{"compound": "laitakarite (Bi4Se3)", "space_group": "R-3m", "system": "+1.6% biaxial strain in the (0001) plane", "method": "optB88-vdW", "atomic volume [Å³/atom]": 32.5, "expt.": "unstrained Bi4Se3 (R-3m): volume 30.08 Å³/atom (diffraction)"}
{"compound": "1T-PtSe2", "space_group": "P-3m1", "method": "PBE+D3(BJ)", "atomic volume [Å³/atom]": 19.7, "expt.": "volume 20.18 Å³/atom (diffraction)"}